- Cu1 In4 Pd1 in I422: DFT (PBE) formation enthalpy -0.21 eV per atom
- Sb1 Sn3 in Pmmm: PET-OMat-S (machine-learned potential) (remark: doubtful) GH 16.25 GPa, VRH-averaged elastic modulus E 43.00 GPa, Hill-averaged Poisson ratio 0.323, polycrystalline longitudinal elastic wave velocity vl 3.040 km/s, polycrystalline transverse sound velocity 1.554 km/s, Debye temperature from elastic wave velocities 167.8 K
- Bi1 N2 Th2 in I4/mmm, P = 4 GPa: DFT (r2SCAN) ΔV/V0 -4.933 %
- hcp Li in P63/mmc, +1.8% shear strain between [11-20] and [1-100]: RPBE lowest optical phonon frequency at Γ (imaginary shown as negative) 123.2 cm⁻¹
- Mg2 S3 Se1 Sn2 in Cm: SevenNet-l3i5 (machine-learned potential) lowest optical phonon frequency at Γ (imaginary shown as negative) 39.24 cm⁻¹
- WC-type MoP, -2% isotropic strain within the (0001) plane: DFT (PBEsol) εzz (z normal to the (0001) plane) 1.367 %
- TlCl in Pm-3m: HSE06@PBE theoretical band gap 2.57 eV [measured: band gap = 3.2 eV (single crystal, luminescence excitation spectra)]
- Br2 Ge1 La2 in R-3m: DFT (LDA) cell volume per atom 31.6 Å^3/atom
- Ga2 Ge1 O7 Si1 in Cm: DFT (PBEsol) electron effective mass m* 0.32 m_0
- V2CO in R-3m, +2% biaxial strain in the (0001) plane: DFT (PBEsol) DOS at the Fermi level 0.556 states/eV per atom, ⟨vF⟩ 3.799 10⁵ m/s, strain energy Es 10.89 meV atom⁻¹, direction-averaged in-plane stress σip (positive for tension) 9.607 GPa
- Br1 Cd1 Hg1 P1 in Pmm2, uniaxial [010] strain of +0.5%: MACE-MPA-0 (machine-learned potential) lowest optical phonon frequency at Γ (imaginary shown as negative) 47.00 cm⁻¹
- In3 O6 Sc1 in R3: PW91 theoretical band gap 2.00 eV
- ZrGeTe in P4/nmm: DFT (PBE) lowest optical phonon frequency at Γ (imaginary shown as negative) 74.49 cm⁻¹
- Ag1 Al1 in R-3m: DFT (PBEsol) electronic density of states near the Fermi level (within about 0.2 eV) 0.345 states/eV per atom
- rock-salt TiC in Fm-3m: rSCAN cell volume per atom 10.1 Å^3/atom [measured: volume = 10.13 Å³/atom (diffraction)]
- Cd1 Mg1 Te2 in P3m1, +1.5% equibiaxial strain in (0001), other strain components zero: DFT (PBEsol) electron effective mass m* 0.11 m_0